{"formula": "InGa3Se4", "sg": "Cm", "case": "sheet, 1 layer", "xc": "r2SCAN+rVV10", "remark": "doubtful", "ionization energy [eV]": 6.06}
{"formula": "CaSO4", "sg": "F-43m", "case": "(110) surface, 9.0 Å film", "xc": "DFT (PBE)", "ionization energy [eV]": 6.62}
{"formula": "InGaSb2", "sg": "P3m1", "case": "(11-20) surface, 6.8 Å film", "xc": "hybrid DFT (HSE06)", "ionization energy [eV]": 5.29}
{"formula": "hexagonal GaS", "case": "isolated sheet, number of layers: 3", "experiment": "GaS (P63/mmc): ionisation energy 6.5 eV (ultraviolet photoemission in ultrahigh vacuum)", "xc": "HSE06@PBE", "ionization energy [eV]": 6.24}
{"formula": "ordered Zr0.5Ti0.5O2", "sg": "I-4m2, no. 119", "case": "(100) face, slab thickness = 5.9 Å", "xc": "hybrid DFT (HSE06)", "ionization energy [eV]": 7.69}
{"formula": "Cd2Hg3Se2Te3", "sg": "Cm, no. 8", "case": "(010) face, slab thickness = 6.9 Å", "xc": "PBE+D4", "ionization energy [eV]": 5.12}
{"formula": "TiSnS4", "sg": "Imma, no. 74", "case": "(110) face, slab thickness = 10.2 Å", "xc": "rSCAN", "ionization energy [eV]": 6.58}
{"formula": "RbInS2", "sg": "I-42d", "case": "(110) surface, 10.4 Å film", "xc": "vdW-DF-C09", "ionization energy [eV]": 4.97}
{"formula": "BiSbSeTe2", "sg": "Pm", "case": "sheet, 1 layer", "xc": "r2SCAN+D3(BJ)", "remark": "doubtful", "ionization energy [eV]": 5.76}
{"formula": "hexagonal diamond (C)", "case": "(0001) face, 18.7 Å thick hydrogen-passivated film", "xc": "LAK", "ionization energy [eV]": 3.17}
{"formula": "In2TeSe", "sg": "R3m", "case": "sheet, 3 layers", "xc": "PBE+D3(BJ)", "remark": "doubtful", "ionization energy [eV]": 4.82}
{"formula": "GeS", "case": "sheet", "xc": "DFT (PBE)", "ionization energy [eV]": 5.14}
{"formula": "ordered W0.5Mo0.5O3", "sg": "Pmn21, no. 31", "case": "isolated sheet, number of layers: 3", "xc": "DFT-LDA", "remark": "doubtful", "ionization energy [eV]": 8.43}
{"formula": "InGaAlP3", "sg": "P3m1, no. 156", "case": "(11-20) face, slab thickness = 6.0 Å", "xc": "HSE06@PBE", "ionization energy [eV]": 5.93}
{"formula": "ordered SnS0.5Se0.5", "sg": "Pmc21, no. 26", "case": "isolated sheet, number of layers: 3", "xc": "DFT (r2SCAN)", "remark": "doubtful", "ionization energy [eV]": 4.61}
{"formula": "alpha-cristobalite-like CO2", "sg": "P41212", "case": "(100) surface, 8.1 Å film", "xc": "DFT (r2SCAN)", "ionization energy [eV]": 8.72}
{"formula": "BiSb3SeTe5", "sg": "Cm, no. 8", "case": "(010) face, slab thickness = 8.5 Å", "xc": "DFT (PBE)", "ionization energy [eV]": 4.95}
{"formula": "1T-SnSSe", "case": "isolated sheet, number of layers: 4", "xc": "DFT (r2SCAN)", "remark": "doubtful", "ionization energy [eV]": 6.64}
{"formula": "GaAs", "case": "(110) surface slab, ca. 10 Å thick, outermost arsenic exchanged for antimony", "xc": "DFT (r2SCAN)", "ionization energy [eV]": 4.72}
{"formula": "wurtzite ZnSe", "sg": "P63mc", "case": "(10-10) surface, 3.4 Å film", "experiment": "ZnSe (F-43m): ionisation energy 6.82 eV (vacuum-cleaved surface)", "xc": "DFT (PBEsol)", "ionization energy [eV]": 5.72}
{"formula": "Ga3AsSb2", "sg": "I-4m2, no. 119", "case": "(100) face, slab thickness = 6.3 Å", "xc": "hybrid DFT (HSE06)", "ionization energy [eV]": 4.97}
{"formula": "zinc-blende AlAs", "sg": "F-43m, no. 216", "case": "(110) face, slab thickness = 8.0 Å", "experiment": "AlAs (F-43m): ionisation energy 6 eV", "xc": "hybrid DFT (HSE06)", "ionization energy [eV]": 5.85}
{"formula": "hexagonal La2O2S", "sg": "P-3m1, no. 164", "case": "(11-20) face, slab thickness = 8.0 Å", "xc": "WC", "ionization energy [eV]": 3.94}
{"formula": "alpha-Sn", "sg": "Fd-3m", "case": "(110) surface, 11.6 Å film, hydrogen-capped", "xc": "DFT (PBE)", "ionization energy [eV]": 4.48}